Calculated properties

Within B3LYP, Cs2InBiI6 (space group #146) is found to have a calculated minimum direct band gap of 1.268 eV.
Within HSE12s, Cu3AgCd2Si2Se4Te4 (space group #5) is found to have a calculated minimum direct band gap of 1.140 eV.
SnTaO3 (space group #5) (-0.8% biaxial strain in the (100) plane) was studied in HSE06, where its calculated minimum direct band gap equals 0.368 eV.
Within HSE06, La7O5F11 (space group #5) is found to have a calculated minimum direct band gap of 6.843 eV.
Within LAK, As2S2Se (space group R3m) (+1% biaxial strain in the (0001) plane, other dimensions held) is found to have a calculated minimum direct band gap of 1.100 eV.
BeHg2ZnTe4 (space group #160) was studied in TM, where its calculated minimum direct band gap equals 0.446 eV.
Sr2Ca2Mg2P2BiSb (space group #8) was studied in r²SCAN, where its calculated minimum direct band gap equals 1.192 eV.
Within HSE06, CaV2O6 (space group P4/mmm) (on the lattice of CaTa2O6) is found to have a calculated minimum direct band gap of 1.187 eV.
Within HSE06, ZrTi3Pt4In2Sb2 (space group #5) (on the lattice of ZrTi3Ni4In2Sb2) is found to have a calculated minimum direct band gap of 1.497 eV and a hole eff. mass (directional harmonic avg.) of 0.732 m_e.
Within sX-LDA, Ba2Na2Te2Se (space group #12) is found to have a calculated minimum direct band gap of 2.193 eV.
C6H10O6 (space group C2) (at 4 GPa) was studied in HSE06+D3, where its calculated minimum direct band gap equals 5.886 eV and its hole eff. mass (directional harmonic avg.) equals 2.041 m_e.
Within evGW0@r2SCAN, Zn2Sn2As3P (space group C2) is found to have a calculated minimum direct band gap of 0.969 eV.
MgCd2Hg2Te5 (space group #119) was studied in HSE06, where its calculated minimum direct band gap equals 1.007 eV.
Within HSE06, RhTeBr (space group #156) is found to have a calculated minimum direct band gap of 1.981 eV.
Ga4BPAs4 (space group #44) was studied in GW (G0W0@HSE06), where its calculated minimum direct band gap equals 1.123 eV.
C18H16S2 (space group P21/c) (at 1.5 GPa) was studied in optB88-vdW, where its calculated minimum direct band gap equals 2.597 eV.
zinc blende cadmium selenide was studied in HSE06, where its calculated minimum direct band gap equals 1.567 eV. As measured, it has a band gap of 1.67 eV (zincblende).
Within GW (G0W0@r2SCAN), AgNCO (space group #160) (on the lattice of NaNCO) is found to have a calculated minimum direct band gap of 3.893 eV.
wurtzite zinc selenide (+3% uniaxial strain along [11-20], other dimensions held) was studied in LDA, where its calculated minimum direct band gap equals 0.867 eV. Experimentally, unstrained ZnSe (wurtzite, P63mc) has a band gap of 2.8 eV.
C18H10Te2 (space group #14) was studied in GW (G0W0@r2SCAN), where its calculated minimum direct band gap equals 3.676 eV.
Sc2CI2 (space group #166) (started as C2/m) was studied in r²SCAN, where its calculated minimum direct band gap equals 1.417 eV.
Within evGW0@r2SCAN, CsCuZnSe2 (space group #67) is found to have a calculated minimum direct band gap of 3.135 eV.
Within mBJ, calcium tetraborate (CaB4O7) (space group #63) (+3.6% biaxial strain in the (001) plane, other dimensions held) is found to have a calculated minimum direct band gap of 7.967 eV.
Within r2SCAN+D3(BJ), beta-TeO2 (space group Pbca) (at 2 GPa) is found to have a calculated minimum direct band gap of 2.516 eV. As measured, TeO2 (Pbca) at ambient pressure has an optical gap of 3.7 eV (optical absorption).